cubic Co4Fe3S (space group No. 229) by PBE -> largest atomic moment 2.83 μB, magnetisation 1.89 T, size of the spin polarisation at Fermi level 51 %, lead of parallel spins over the best other order 120 meV per magnetic atom
Ag3BO3-I by PBE -> volume 14.0 Å³/atom [lab value: volume 13.59 Å³/atom (diffraction)]
Pt3Sb2Se2 (space group C2/m) by r2SCAN -> formation energy -0.34 eV/atom
tetragonal LaNa2OSb (space group No. 123) by PBE -> volume 22.4 Å³/atom
ThOF2 (space group P21/m) by r2SCAN -> volume 15.8 Å³/atom
monoclinic AgCs4HgO4 (space group No. 12) by r2SCAN -> largest atomic moment 0.37 μB, magnetisation 0.00 T, lead of parallel spins over the best other order 0.0 meV per magnetic atom
orthorhombic AgTaTe3 (space group No. 63) by r2SCAN -> ratio of the density of states at the Fermi level to its mean on the emptier side 0.24, mean density of states on the emptier side 0.38 per eV per atom
tetragonal LiNi8 (space group No. 139) by r2SCAN -> lead of parallel spins over the best other order 60 meV per magnetic atom